DFT results

We ran r²SCAN+rVV10 on rhombohedral Bi2Te2S [No. 166] and found that its lattice thermal conductivity along a at 300 K by the Boltzmann equation in r2SCAN is 2.88 W/(m K), its lattice thermal conductivity along b at 300 K by the Boltzmann equation in r2SCAN is 2.88 W/(m K), its lattice thermal conductivity along c at 300 K by the Boltzmann equation in r2SCAN is 0.73 W/(m K), its free path beyond which half of the heat is carried at 300 K by the Boltzmann equation in r2SCAN is 37.4 nm, its mean lattice thermal conductivity with one isotope of each element at 300 K by the Boltzmann equation in r2SCAN is 2.17 W/(m K) and its share of the heat-carrying phonons' scattering that is by four-phonon collisions at 300 K by the Boltzmann equation in r2SCAN is 11.0 %. When Al2GeTe [I-42d] is calculated with DFT (r2SCAN), the lattice thermal conductivity along a at 300 K by the Boltzmann equation in r2SCAN is 22.91 W/(m K), the lattice thermal conductivity along b at 300 K by the Boltzmann equation in r2SCAN is 22.91 W/(m K), the lattice thermal conductivity along c at 300 K by the Boltzmann equation in r2SCAN is 21.44 W/(m K), the free path beyond which half of the heat is carried at 300 K by the Boltzmann equation in r2SCAN is 374.0 nm, the mean lattice thermal conductivity with one isotope of each element at 300 K by the Boltzmann equation in r2SCAN is 23.65 W/(m K) and the share of the heat-carrying phonons' scattering that is by four-phonon collisions at 300 K by the Boltzmann equation in r2SCAN is 9.0 %. When monoclinic Mg6Se5S [No. 12] is calculated with DFT (r2SCAN), the lattice thermal conductivity along a at 300 K by the Boltzmann equation in r2SCAN is 5.43 W/(m K), the lattice thermal conductivity along b at 300 K by the Boltzmann equation in r2SCAN is 4.98 W/(m K), the lattice thermal conductivity along c at 300 K by the Boltzmann equation in r2SCAN is 5.31 W/(m K), the free path beyond which half of the heat is carried at 300 K by the Boltzmann equation in r2SCAN is 48.1 nm, the mean lattice thermal conductivity with one isotope of each element at 300 K by the Boltzmann equation in r2SCAN is 5.20 W/(m K) and the share of the heat-carrying phonons' scattering that is by four-phonon collisions at 300 K by the Boltzmann equation in r2SCAN is 9.9 %. When tetragonal SnHgCuAgTe4 [No. 82] is calculated with r²SCAN+rVV10 (remark: without scattering by electrons), the lattice thermal conductivity along a at 300 K by the Boltzmann equation in r2SCAN is 1.38 W/(m K), the lattice thermal conductivity along b at 300 K by the Boltzmann equation in r2SCAN is 1.38 W/(m K), the lattice thermal conductivity along c at 300 K by the Boltzmann equation in r2SCAN is 1.31 W/(m K), the mean lattice thermal conductivity with one isotope of each element at 300 K by the Boltzmann equation in r2SCAN is 1.36 W/(m K) and the lattice thermal conductivity in its best direction at 300 K by the Boltzmann equation in r2SCAN is 1.38 W/(m K). When tetragonal In5AgTe8 [No. 111] is calculated with DFT (r2SCAN), the lattice thermal conductivity along a at 300 K by the Boltzmann equation in r2SCAN is 2.27 W/(m K), the lattice thermal conductivity along b at 300 K by the Boltzmann equation in r2SCAN is 2.27 W/(m K), the lattice thermal conductivity along c at 300 K by the Boltzmann equation in r2SCAN is 1.20 W/(m K), the free path beyond which half of the heat is carried at 300 K by the Boltzmann equation in r2SCAN is 49.0 nm, the mean lattice thermal conductivity with one isotope of each element at 300 K by the Boltzmann equation in r2SCAN is 1.93 W/(m K) and the share of the heat-carrying phonons' scattering that is by four-phonon collisions at 300 K by the Boltzmann equation in r2SCAN is 17.1 %. Measurements on it find a thermal conductivity of 1.08 W/(m K) (polycrystal, 295 K, laser flash). We ran r²SCAN+rVV10 on rhombohedral ordered ZnSe0.25S0.75 [No. 160] and found that its lattice thermal conductivity along a at 300 K by the Boltzmann equation in r2SCAN is 19.81 W/(m K), its lattice thermal conductivity along b at 300 K by the Boltzmann equation in r2SCAN is 19.81 W/(m K), its lattice thermal conductivity along c at 300 K by the Boltzmann equation in r2SCAN is 17.73 W/(m K), its free path beyond which half of the heat is carried at 300 K by the Boltzmann equation in r2SCAN is 249.7 nm, its mean lattice thermal conductivity with one isotope of each element at 300 K by the Boltzmann equation in r2SCAN is 20.15 W/(m K) and its share of the heat-carrying phonons' scattering that is by four-phonon collisions at 300 K by the Boltzmann equation in r2SCAN is 17.0 %. We ran r²SCAN+rVV10 on rhombohedral Ag3K2RbAs2 [No. 166] and found that its lattice thermal conductivity along a at 300 K by the Boltzmann equation in r2SCAN is 1.22 W/(m K), its lattice thermal conductivity along b at 300 K by the Boltzmann equation in r2SCAN is 1.22 W/(m K), its lattice thermal conductivity along c at 300 K by the Boltzmann equation in r2SCAN is 1.05 W/(m K), its free path beyond which half of the heat is carried at 300 K by the Boltzmann equation in r2SCAN is 16.5 nm, its mean lattice thermal conductivity with one isotope of each element at 300 K by the Boltzmann equation in r2SCAN is 1.17 W/(m K) and its share of the heat-carrying phonons' scattering that is by four-phonon collisions at 300 K by the Boltzmann equation in r2SCAN is 15.6 %. We ran DFT (r2SCAN) on skutterudite Ir2Sn3S3 [No. 148] and found that its lattice thermal conductivity along a at 300 K by the Boltzmann equation in r2SCAN is 9.34 W/(m K), its lattice thermal conductivity along b at 300 K by the Boltzmann equation in r2SCAN is 9.34 W/(m K), its lattice thermal conductivity along c at 300 K by the Boltzmann equation in r2SCAN is 10.95 W/(m K), its free path beyond which half of the heat is carried at 300 K by the Boltzmann equation in r2SCAN is 206.5 nm, its mean lattice thermal conductivity with one isotope of each element at 300 K by the Boltzmann equation in r2SCAN is 10.00 W/(m K) and its share of the heat-carrying phonons' scattering that is by four-phonon collisions at 300 K by the Boltzmann equation in r2SCAN is 3.0 %.